DFT results

crystal & space group & case & theory & remark & result & experiment \\
\hline
ordered Cd$_{0.5}$Hg$_{0.5}$S & C2, No. 5 & - & GGA-PBEsol & - & calculated min. direct gap 0.787 eV & - \\
Ru$_{7}$Pt & Im$\bar{3}$m, No. 229 & with the lattice vectors of Ru$_{7}$Co & GGA-PBEsol & - & mean NN distance 2.588 Å; ⟨d$_{NN}$⟩ (Pt site, 8-fold coordination) 2.588 Å & - \\
HfWTaC$_{3}$ & P$\bar{3}$m1, No. 164 & at 15 GPa & r2SCAN meta-GGA & - & N(E) within ~0.4 eV of E$_{F}$ 0.292 states/eV per atom & - \\
BiSbTe$_{3}$ & P2/m, No. 10 & - & HSE06 hybrid DFT & - & calculated bandgap 0.34 eV & - \\
InGaAlAs$_{3}$ & P3m1, No. 156 & - & PET-MAD-S 1.6 (machine-learned potential) & - & modulus of rigidity (Hill average) 34.30 GPa; Hill-averaged Young's modulus 86.86 GPa; C11 112.5 GPa; C12 39.41 GPa; C13 31.37 GPa; C33 128.3 GPa & - \\
GaAl$_{2}$BP$_{4}$ & Cm, No. 8 & - & GGA-PBE & - & formation energy -0.21 eV per atom & - \\
B1 HfN & - & - & DFT-LDA & - & N(E) within ~0.2 eV of E$_{F}$ 0.292 states/eV per atom; mean Fermi velocity ⟨v$_{F}$⟩ 11.31 10⁵ m/s & - \\
MnP-type PtGe & - & - & MACE-MPA-0 (machine-learned potential) & - & average volume per atom 16.8 A^3/atom & volume 16.14 Å³/atom (diffraction) \\
Co & Fm$\bar{3}$m, No. 225 & - & r2SCAN meta-GGA & - & compression modulus 213 GPa & bulk modulus 187 GPa (fcc) \\
GaIn$_{2}$BP$_{4}$ & Pm, No. 6 & - & PET-OMat-S+D3(BJ) (machine-learned potential) & - & average volume per atom 20.3 A^3/atom & - \\
ordered WSe$_{1.5}$S$_{0.5}$ & - & 2D slab & GFN1-xTB (tight binding) & - & hole effective mass (harmonic mean over directions) 0.785 m_0 & - \\
Bi$_{2}$FeAlO$_{6}$ & R3, No. 146 & uniaxial [0001] strain of +1.5% & GGA-PBEsol & not the ground state & largest on-site spin moment 3.950 μB; strain energy E$_{s}$ 1.072 meV/atom; uniaxial stress (tension positive) 2.275 GPa & - \\
Be12Ta & I4/mmm & - & SevenNet-0 (machine-learned potential) & - & average volume per atom 8.7 A^3/atom & - \\
calcite-type GaBO$_{3}$ & R$\bar{3}$c, No. 167 & +1% (10$\bar{1}$0) biaxial strain & r2SCAN meta-GGA & - & calculated min. direct gap 4.837 eV & - \\
WS$_{2}$ & - & 2D slab, biaxial in-plane strain ε = +1.6% & HSE06@PBE & - & ionization energy 5.82 eV & - \\
ordered In$_{0.5}$Ga$_{0.5}$S & - & 2D slab, biaxial in-plane strain ε = -1% & r2SCAN meta-GGA & - & softest optical mode frequency at q = 0 (negative if unstable) 57.69 cm^-1 & - \\
AgGa & Pm$\bar{3}$m, No. 221 & - & WC & - & average volume per atom 17.0 A^3/atom & volume 15.94 Å³/atom (diffraction) \\
CaCu$_{5}$ & P6/mmm, No. 191 & - & WC & - & N(E) within ~0.2 eV of E$_{F}$ 0.424 states/eV per atom & - \\
ordered Zr$_{1.5}$Ti$_{1.5}$InC & P$\bar{4}$m2, No. 115 & +2.25% (001) biaxial strain & MACE-MPA-0 (machine-learned potential) & - & strain energy E$_{s}$ 13.04 meV/atom; mean in-plane stress σ$_{∥}$ (positive = tensile) 5.173 GPa & - \\
Ga$_{3}$NPAs & Cm, No. 8 & -0.5% (001) biaxial strain & GGA-PBEsol & - & N(E) within ~0.4 eV of E$_{F}$ 0.036 states/eV per atom; strain energy E$_{s}$ 0.514 meV/atom; mean in-plane stress σ$_{∥}$ (positive = tensile) -0.874 GPa & - \\
NbWS$_{4}$ & P$\bar{6}$m2, No. 187 & (0001) in-plane biaxial strain of +4.5%, no out-of-plane cell relaxation & GFN1-xTB (tight binding) & - & N(E) within ~0.2 eV of E$_{F}$ 0.817 states/eV per atom; strain energy E$_{s}$ 38.77 meV/atom; mean in-plane stress σ$_{∥}$ (positive = tensile) 7.426 GPa & - \\
SrI$_{2}$ & Fm$\bar{3}$m, No. 225 & +3% (001) biaxial strain & PBE+D3(BJ) & - & average volume per atom 43.8 A^3/atom & unstrained SrI2 (Pbca): volume 41.18 Å³/atom (diffraction) \\
FePdNi2 & R3m & - & MACE-MPA-0 (machine-learned potential) & - & C44 74.73 GPa; Poisson's ratio (Voigt–Reuss–Hill average) 0.312; polycrystalline longitudinal sound velocity 5.597 km s⁻¹; transverse sound velocity v$_{t}$ of the polycrystalline aggregate 2.924 km s⁻¹; elastic-constant Debye temperature T$_{D}$ 418.9 K & - \\
spinel ZnIn$_{2}$O$_{4}$ & Fd$\bar{3}$m, No. 227 & - & GGA-PBEsol & doubtful & one-third of the trace of the high-frequency dielectric tensor 4.779; n$_{∞}$ (orientational average) 2.186 & - \\
LaMnCo & Imma, No. 74 & - & LDA (VWN) & - & magnetic moment per atom 1.02 μ_B/atom & - \\
Au$_{4}$OS & P$\bar{4}$3m, No. 215 & - & revPBE & - & m$_{e}$* 0.50 m_0 & - \\
LiNi$_{2}$Cu$_{3}$F$_{12}$ & Cmmm, No. 65 & - & PBE+U & - & largest on-site spin moment 1.820 μB & - \\
NaCu$_{3}$O$_{2}$ & R$\bar{3}$m, No. 166 & at 2.5 GPa & r2SCAN+D3(BJ) & - & m$_{e}$* 2.43 m_0 & - \\
spinel Y$_{2}$CdS$_{4}$ & Fd$\bar{3}$m, No. 227 & at 1 GPa & r2SCAN meta-GGA & - & m$_{e}$* 0.26 m_0 & - \\
Ga2Al3PSb4 & R3m & +2% biaxial strain in the (0001) plane, other dimensions held & r2SCAN meta-GGA & - & strain energy E$_{s}$ 9.345 meV/atom; mean in-plane stress σ$_{∥}$ (positive = tensile) 2.670 GPa & - \\
SrGaAl$_{2}$Si & P$\bar{3}$m1, No. 164 & uniaxial [1$\bar{1}$00] strain of -2% & r2SCAN meta-GGA & - & average volume per atom 23.1 A^3/atom & - \\
wurtzite CdTe & - & +1.6% (0001) biaxial strain & GGA-PBE & without LO-TO splitting & highest Γ-point phonon frequency 137 cm^-1 & unstrained CdTe (F-43m): highest zone-centre phonon 141 cm⁻¹ (Raman scattering) \\